Computed values

Ca3GeO5 (I4/mcm, No. 140)
functional: GGA-PBEsol
electron band mass: 0.42 m0

CsK2TlCl4 (P2/m, No. 10), +1.5% biaxial strain parallel to (010)
functional: HSE06+BSE
median energy of optical excitations: 7.180 eV

CoWF6 (R-3)
functional: GGA-PBEsol
volume per atom: 13.4 Å³/atom

MgHfN2 (P3m1, No. 156)
functional: HSE
computed lowest direct band-gap energy E_dir: 4.439 eV
Voigt–Reuss–Hill shear modulus: 76.61 GPa
Hill Young's modulus E_H: 201.9 GPa
elastic constant C11: 362.5 GPa
elastic constant C12: 130.6 GPa
elastic constant C13: 74.69 GPa

CePt (Cmcm, No. 63), +2.4% strain applied along the [100] axis
functional: GGA-PBEsol
computed band gap: 0.00 eV
experiment: unstrained CePt (CrB type, Cmcm): band gap 0 eV (a metal, no gap)

In2Ga5P7 (R3m, No. 160)
functional: GGA-PBEsol
harmonic average of the effective mass of holes over crystal directions: 0.267 m0

CdSnF6 (R-3)
functional: HSE06+BSE
lowest direct exciton binding energy: 1.356 eV
refractive index at 589 nm including excitonic effects: 1.572

Ca4AsSe2Cl (I4/mmm)
functional: TPSS
volume per atom: 26.2 Å³/atom

CaFeSn (P4/nmm, No. 129)
functional: PBEsol+SOC
magnetic moment per atom: 0.79 μ_B/atom

AlHfTaO6 (P42nm, No. 102)
functional: r²SCAN
computed lowest direct band-gap energy E_dir: 3.339 eV

In2Ge (Fm-3m, No. 225)
functional: SCAN
remark: doubtful
density of states within about 0.2 eV of the Fermi energy: 0.223 states/eV per atom

barium pyroarsenate (C2/m, No. 12)
functional: GGA-PBEsol
remark: doubtful
harmonic average of the effective mass of holes over crystal directions: 3.093 m0

Pb2LaBiO6 (C2/m)
functional: HSE
computed band gap: 2.64 eV

PbLaBiZrO6 (R3)
functional: HSE
volume per atom: 16.0 Å³/atom

Ba2InP2 (Cmc21, No. 36)
functional: GGA-PBEsol
remark: doubtful
density of states within about 0.2 eV of the Fermi energy: 0.322 states/eV per atom

MnCo4Ga3 (P4/mmm, No. 123)
functional: SOGGA11
E_form: -0.21 eV/atom

MoCu2B4 (Immm, No. 71), ε = +2.25% along [010], all other strain components zero
functional: PET-OMat-S (machine-learned potential)
ΔE vs. the undeformed cell: 4.338 meV/atom
uniaxial stress σ (positive in tension): 6.860 GPa

Mn5FePt2Ni8 (P-1, No. 2), -1% biaxial strain parallel to (001)
functional: HSEsol
density of states within about 0.4 eV of the Fermi energy: 0.310 states/eV per atom
near-E_F spin polarization: -34.46 %
maximum site-projected spin moment: 3.917 μ_B

Ga5Al2P3Sb4 (R3m, No. 160), +1% biaxial strain parallel to (0001)
functional: r²SCAN
perpendicular strain ε_⊥ along the (0001) normal: -0.453 %

γ-elemental nitrogen
functional: HSE06+D3
remark: doubtful: two programs disagree under rVV10
unit-cell edge length a: 3.981 angstrom
shortest N nearest-neighbour distance: 1.102 angstrom
longest N–X distance (X = first-shell neighbor): 1.102 angstrom

Ga2SeSTe (Cc, No. 9), strained +4.5% in shear between [010] and [001]
functional: optB88-vdW
electron band mass: 0.30 m0

Co3Ni (P63/mmc, No. 194)
functional: r²SCAN
density of states within about 0.2 eV of the Fermi energy: 0.544 states/eV per atom
near-E_F spin polarization: -55.59 %
maximum site-projected spin moment: 1.848 μ_B

Y3Se4 (R-3m, No. 166)
functional: optB86b-vdW
density of states within about 0.2 eV of the Fermi energy: 0.276 states/eV per atom

V2Se3Te (R3m)
functional: r²SCAN+rVV10
density of states within about 0.2 eV of the Fermi energy: 0.146 states/eV per atom
near-E_F spin polarization: 61.76 %
Voigt–Reuss–Hill shear modulus: 24.67 GPa
Hill Young's modulus E_H: 61.88 GPa
elastic constant C11: 128.4 GPa
elastic constant C12: 41.26 GPa

SnSSe (R3m, No. 160), constrained to the WSSe lattice
functional: optB88-vdW
density of states within about 0.2 eV of the Fermi energy: 0.484 states/eV per atom

MnNi3S4 (P-43m, No. 215), constrained to the ZnNi3S4 lattice
functional: GGA-PBEsol
mean distance to the closest neighbouring atom: 2.148 angstrom
average of the 10 shortest interatomic distances from the Mn site: 2.359 angstrom

eta-AuSn4 (Ccce, No. 68), strained +2.25% in shear between [100] and [010]
functional: r²SCAN
density of states within about 0.2 eV of the Fermi energy: 0.401 states/eV per atom
σ_shear: 0.211 GPa

Mg2AgGaSeS3 (Cm, No. 8)
functional: MN12-SX
computed lowest direct band-gap energy E_dir: 3.115 eV

BaMg2Si2O7 (C2/c), -1% uniaxial strain along [100]
functional: r²SCAN
unit-cell edge length a: 7.171 angstrom
b-axis lattice constant: 12.69 angstrom
cell length c: 13.81 angstrom
theoretical density: 3.741 g/cc
mean distance to the closest neighbouring atom: 1.771 angstrom
shortest Mg nearest-neighbour distance: 1.949 angstrom
experiment: BaMg2Si2O7 (C2/c): a = 7.241, b = 12.71, c = 13.75 Å (295 K, powder XRD, on the paper's own axes)

La2Y3ScS9 (P3m1)
functional: HSE
computed lowest direct band-gap energy E_dir: 2.497 eV

Sc5HfN6 (C2/m, No. 12), -1.5% strain applied along the [100] axis
functional: HSE
computed band gap: 0.00 eV

Pb3HgSe2Te2 (Amm2, No. 38)
functional: GAM
computed lowest direct band-gap energy E_dir: 0.425 eV